Computed values

- K2NiO2 (I4/mmm), -1.2% biaxial strain in the (001) plane: SevenNet-l3i5 (machine-learned potential) V/N 20 Å³ per atom; vs experiment: unstrained K2NiO2 (I4/mmm): volume 20.06 Å³/atom (diffraction)
- monoclinic Sb₂Se₃ (antimony selenide) (C2/m, no. 12): PET-OMat-S+D3(BJ) (machine-learned potential) heat of formation -0.2 eV atom⁻¹; vs experiment: Sb2Se3 (Pnma): formation enthalpy -127.9 kJ/mol (powder, 298.15 K, direct-synthesis block calorimetry)
- tetragonal Sn₂CdCa (P4/mmm, no. 123), +2.4% biaxial strain parallel to (001): PBE (remark: without LO-TO splitting) maximum zone-center phonon frequency (no LO-TO splitting) 182 cm⁻¹
- hexagonal La₂BeSb₂Se (P6̄m2, no. 187): r2SCAN+rVV10 V/N 36 Å³ per atom
- W4Se7Te (Cm), -2.4% biaxial strain in the (100) plane: GFN1-xTB (tight binding) hole conductivity effective mass (directional harmonic mean) 0.882 m_e, energy difference ΔE with respect to the unstrained lattice 13.88 meV/atom, average in-plane stress (σ_xx + σ_yy)/2 (tensile > 0) -5.117 GPa
- alpha-silicon nitride, +2.4% axial strain in the [0001] direction: PBE a-axis lattice constant 7.768 Å, lattice constant c 5.796 Å, ρ 3.076 g/cc, mean nearest-neighbor separation 1.745 Å, shortest Si–X distance (X in the first shell) 1.738 Å, maximum first-shell Si–neighbour separation r_max 1.775 Å; vs experiment: unstrained Si3N4 (α, P31c): a = 7.758, c = 5.623 Å (single crystal), density 3184 kg/m³
- trigonal Ag₂ClI (P3m1, no. 156): PBEsol heat of formation -0.4 eV atom⁻¹
- orthorhombic Mo₃WSe₈ (Pmm2, no. 25), shear strain of +3.6% between the [100] and [010] directions: optB86b-vdW computed minimum vertical band gap 1.050 eV
- In4NPAs2 (P1), Cm order with 54% unlike pairs: PET-OMat-S (machine-learned potential) E − E(Cm order, 46% unlike pairs) -16.55 meV/atom
- orthorhombic AlB₃N₄ (Imm2, no. 44): vdW-DF-cx computed minimum vertical band gap 2.761 eV
- triclinic SnSeS (P1, no. 1), -0.5% biaxial strain parallel to (001): LDA V/N 23 Å³ per atom
- rhombohedral V₆SnPb₂O₁₈ (R3m, no. 160): PBE+U magnetization M 0.0 μB per atom
- YYbAl2O6 (P-3m1), +2.4% shear strain between [1-100] and [0001]: r²SCAN (remark: 4f levels left out) computed energy gap 4.4 eV
- cubic ZrHfC₂ (Fd3̄m, no. 227): PBE (remark: doubtful: it includes the strain energy of another functional's geometry) energy per atom referenced to the R3̄m atomic arrangement -0.009 meV/atom
- orthorhombic perovskite barium titanate: PW91 computed minimum vertical band gap 2.902 eV; vs experiment: BaTiO3 (tetragonal, P4mm): smallest direct gap 3.05 eV (single crystal, 298 K, from k^2 extrapolation, optical absorption edge)
- hexagonal BP (boron phosphide) (P6₃/mmc, no. 194), -0.5% axial strain in the [11̄00] direction: vdW-DF-cx energy difference ΔE with respect to the unstrained lattice 0.450 meV/atom, σ (uniaxial, tension positive) -1.856 GPa